Calculated properties

Calculations on ScNi (Pm-3m) with r2SCAN meta-GGA yield an electron-phonon coupling strength λ of 0.271 and an electronic mean free path ℓ at 300 K of 8.897 nm.

Calculations on Li2O (Fm-3m) with AM05 (remark: without LO-TO splitting) yield a maximum zone-center phonon frequency (no LO-TO splitting) of 528 cm-1. When it is measured, the highest zone-centre phonon is 520 cm⁻¹ (antifluorite, powder, Raman spectroscopy).

With HSE06 hybrid DFT, we obtain for MgScZnGa (Pmmm) a lowest ω_opt(Γ) (< 0 if imaginary) of 85.30 cm-1.

Calculations on KVCl6 (F-43m) with HSE12 yield a calculated minimum direct band gap of 2.392 eV.

Calculations on Mg2FeH6 (Fm-3m) with DFT (PBEsol) yield a calculated bandgap energy of 1.77 eV.

With r²SCAN+D3(BJ), we obtain for ZrReS4 (Cm) a theoretical density of 5.757 g/cm3, an average nearest-neighbor distance of 2.419 Å, a lattice parameter along the a axis of 12.36 Å, a b of 3.300 Å, a lattice parameter c of 5.818 Å and an angle β between the conventional lattice vectors a and c of 99.52 °.

With HSE06 hybrid DFT, we obtain for AgGaO2 (I-42d) (under uniaxial strain of -2.4% in the [110] direction) a calculated bandgap energy of 1.60 eV. Experiment gives unstrained AgGaO2 (β, cristobalite type) a band gap of 2.18 eV.

With MS1, we obtain for B2 VRu (Pm-3m) ((110) biaxial strain, ε = +2%) a calculated bandgap energy of 0.00 eV. As measured, unstrained VRu (CsCl type, Pm-3m) has a band gap of 0 eV (a metal, no gap).

With r2SCAN meta-GGA, we obtain for Mg2Zn3S2Te3 (Imm2) a calculated bandgap energy of 1.49 eV.

Calculations on CdI2-type NiO2 (under +3% shear between [11-20] and [0001]) with LDA+U (remark: doubtful: it relaxed to a cell whose proportions differ from the given one's by over 8%; without LO-TO splitting) yield a maximum zone-center phonon frequency (no LO-TO splitting) of 695 cm-1.

With r2SCAN meta-GGA, we obtain for Al3Ni2 (Immm) ((100) biaxial strain, ε = -2%) a longest Al–X distance (X = first-shell neighbor) of 2.992 Å and a (100) out-of-plane strain of 2.033 %.

With TPSS, we obtain for Ca3BAsO3 (P63/mmc) (remark: doubtful: it includes the strain energy of another functional's geometry) a formation energy per atom of -2.45 eV atom⁻¹.

Calculations on BaPtNi (Imma) with vdW-DF2 yield a density of states within about 0.4 eV of the Fermi energy of 0.710 states/eV per atom.

With DFT (PBEsol), we obtain for AgAuO2 (Cmcm) (remark: doubtful: it relaxed to a cell whose proportions differ from the given one's by over 8%) a density of states within about 0.2 eV of the Fermi energy of 0.111 states/eV per atom.

Calculations on ZrTaSe4 (C2/m) with r²SCAN+D3(BJ) yield a density of states within about 0.4 eV of the Fermi energy of 0.361 states/eV per atom and a Γ-point frequency of the computational cell's topmost phonon branch of 285.0 cm-1.

With DFT (PBEsol), we obtain for InGa2Al3As6 (P3m1) (lattice fixed to that of InGa2Al3P6) a lowest ω_opt(Γ) (< 0 if imaginary) of 23.08 cm-1.

With DFT (PBEsol), we obtain for AgAl5 (Pmmm) (remark: doubtful) a density of states within about 0.2 eV of the Fermi energy of 0.332 states/eV per atom.

Calculations on Rb2OsO2F4 (C2/m) (under +1.5% shear between [010] and [100]) with SevenNet-l3i5 (machine-learned potential) yield an E(ε) − E(0) of 0.134 meV per atom and a shear stress of 0.163 GPa.

Calculations on La3CuN3 (P4/mmm) with PET-OMat-S (machine-learned potential) yield an average volume per atom of 17.8 A^3/atom.

With AM05, we obtain for PbSnS3 (C2/m) an electron band mass of 0.32 mₑ.

With r2SCAN meta-GGA, we obtain for ordered Ba0.5Sr0.5Al0.5Ga1.5O4 (P3) an average volume per atom of 14.3 A^3/atom.

With HSE06 hybrid DFT, we obtain for HfW2C2 (C2/m) an average volume per atom of 12.2 A^3/atom.

Calculations on MgLaScCd (F-43m) (under uniaxial strain of -1% in the [100] direction) with HSE06 hybrid DFT yield a density of states within about 0.2 eV of the Fermi energy of 0.853 states/eV per atom, an average band velocity magnitude at EF of 3.101 10⁵ m/s, an E(ε) − E(0) of 0.616 meV per atom and a uniaxial stress σ (positive in tension) of -0.726 GPa.

Calculations on RbScTe2 (R-3m) with DFT (PBEsol) yield a bulk modulus B0 of 33 GPa.